Calculations on seligmannite PbCuAsS3 (crystal structure from r2SCAN with D4 dispersion) with DFT-r2SCAN yield an electronic permittivity of 8.59. Calculations on alpha-germanium monosulfide with revPBE+D3 (remark: D3 may have made this false) yield an electronic permittivity of 12.0. As measured, it has an electronic permittivity of 14.8 (along c). With r2SCAN+D3, we obtain for Ba5Nb4O15 (space group P-3m1) an electronic permittivity of 4.66. With r2SCAN+D3, we obtain for rock-salt lithium hydride an electronic permittivity of 3.95. When it is measured, the electronic permittivity is 3.6 (NaCl type, infrared reflectivity oscillator fit).